Stillinger-Weber (force field) predicts that Zn2SSe in P3m1, No. 156 has an atomic volume of 21 Å3/atom. PET-OMat-S (machine-learned potential) predicts that Li4VH4 in I4/m (remark: not the ground state; doubtful: it relaxed to a cell whose proportions differ from the given one's by over 8%) has a bulk modulus B0 of 38 GPa. r²SCAN predicts that YLuSi2O7 in C2, No. 5 (+1.6% [001] uniaxial strain) has an atomic volume of 13 Å3/atom. r²SCAN0 predicts that cubic CaSnO3 has a theoretical minimum vertical band gap of 5.857 eV. PET-OMat-S (machine-learned potential) gives In2TeSe in P-6m2, No. 187 (remark: doubtful: it includes the strain energy of another functional's geometry) a formation energy of -0.4 eV/atom. PBEsol predicts that Cd4STe3 in Pmm2 (on the lattice of Hg4STe3) has a bulk modulus B0 of 42 GPa. PET-MAD-S 1.6 (machine-learned potential) gives InBAsSb in Pm, No. 6 a Voigt–Reuss–Hill shear modulus of 31.54 GPa, an isotropic Young's modulus in the Voigt–Reuss–Hill (VRH) scheme of 82.21 GPa, a Hill-averaged Poisson ratio of 0.303, a Vickers hardness predicted by an empirical model of 4.763 GPa, a longitudinal wave velocity of the polycrystalline aggregate of 4.368 km s⁻¹ and a vt (polycrystal) of 2.321 km s⁻¹. PBE+U predicts that K2NiO2 in I4/mmm, No. 139 (remark: without LO-TO splitting) has a highest optical phonon frequency at Γ of 790 cm-1. LDA gives AlGe2TaO6 in Fm-3m, No. 225 (under 4 GPa) an atomic volume of 11 Å3/atom. PBEsol predicts that TaAl in P4/mmm, No. 123 (+2% [001] uniaxial strain, lateral dimensions fixed) (remark: doubtful) has a N(E) within ~0.2 eV of EF of 0.346 states/eV per atom. WC predicts that Co2Ni2BiAs3 in Pmm2, No. 25 (under 20 GPa) has a N(E) within ~0.2 eV of EF of 0.565 states/eV per atom. PBE gives Hf2Ti3SiCN3 in Imm2, No. 44 (under 3 GPa) a N(E) within ~0.2 eV of EF of 0.410 states/eV per atom. PBE predicts that TiPdGe2 in Pmn21, No. 31 (strained +2.25% in shear between [001] and [100]) has a N(E) within ~0.2 eV of EF of 0.346 states/eV per atom. PBE+D3(BJ) predicts that LiScS2 in P3m1, No. 156 has a lattice parameter a of 3.927 Å, a c of 18.27 Å, a ρ of 2.369 g/cc, an average distance from each atom to its closest neighbor of 2.393 Å, a smallest first-neighbour distance of sulfur of 2.307 Å and a longest S–X distance (X = first-shell neighbor) of 2.779 Å. PBE0 gives anatase-type ZrO2 a theoretical minimum vertical band gap of 6.607 eV. Measurements on ZrO2 (monoclinic, P21/c) find a smallest direct gap of 5.3 eV (electron energy loss spectroscopy). PBEsol gives Ga2NAs in Cm, No. 8 (+0.5% (001) biaxial strain) a theoretical band gap Eg of 0.0 eV.